## Zn3Al2O6 in Cm
LDA results
average volume per atom: 10.2 Å^3/atom

## SiC3 in Cc
GFN1-xTB (tight binding) results
average volume per atom: 7.7 Å^3/atom

## GeBi2S2Te2 in R-3m
LDA results
average volume per atom: 25.8 Å^3/atom

## Cs2Au2I3Cl3 in Fmm2
MACE-MPA-0+D3(BJ) (machine-learned potential) results
average volume per atom: 37.2 Å^3/atom

## Cd2HgCl6 in C2/m
LDA results
average volume per atom: 23.6 Å^3/atom

## Ga4SbP3 in P-43m
PET-MAD-S 1.6 (machine-learned potential) results
average volume per atom: 22.2 Å^3/atom

## Ge2NPO in Cc
GGA-PBEsol results
average volume per atom: 16.5 Å^3/atom

## Ge2ZrTiO8 in C222
PBEsol+U results
average volume per atom: 11.8 Å^3/atom

## hafnium tungsten oxide HfWO4 in P21
SevenNet-0 (machine-learned potential) results
average volume per atom: 11.9 Å^3/atom

## CeZnSbO in P4/nmm
PET-OMat-S (machine-learned potential) results
average volume per atom: 20.6 Å^3/atom

## tantalum tungsten oxide Ta2W2O11 in R-3m
PBE+D3(BJ) results
average volume per atom: 15.8 Å^3/atom

## MnP-type RhGe
PET-MAD-S 1.6 (machine-learned potential) results
average volume per atom: 15.3 Å^3/atom
experiment: volume = 15.01 Å³/atom (diffraction)

## ZrTiN2 in R-3m
r²SCAN results
average volume per atom: 10.8 Å^3/atom

## rutile HfO2
MACE-MPA-0+D3(BJ) (machine-learned potential) results
average volume per atom: 12.6 Å^3/atom
experiment: HfO2 (P21/c): volume = 11.53 Å³/atom (diffraction)

## La2ScS3 in Immm
GGA-PBEsol results
average volume per atom: 22.0 Å^3/atom

## In3GaSe5S in P1
GGA-PBE results
average volume per atom: 25.0 Å^3/atom

## chalcostibite CuSbS2 in Pnma
r2SCAN+rVV10 results
average volume per atom: 20.5 Å^3/atom
experiment: volume = 20.69 Å³/atom (diffraction)

## NaBiSeS in I41md
LDA results
average volume per atom: 23.6 Å^3/atom

## lead oxide PbO in Pmn21
vdW-DF2 results
average volume per atom: 22.1 Å^3/atom
experiment: PbO (P4/nmm): volume = 19.68 Å³/atom (77 K, diffraction)

## BaBiO2Cl in Cmcm
MACE-MPA-0 (machine-learned potential) results
average volume per atom: 23.5 Å^3/atom

## gallium aluminum phosphide GaAlP2 in P3m1
GGA-PBE results
average volume per atom: 21.1 Å^3/atom

## InAlGa2As3Sb in Cm
LDA results
average volume per atom: 25.3 Å^3/atom

## barium aluminum phosphide BaAl2P2 in P63/mmc
BLYP results
average volume per atom: 26.3 Å^3/atom

## CSi5 in C2/m
MACE-MPA-0 (machine-learned potential) results
average volume per atom: 16.9 Å^3/atom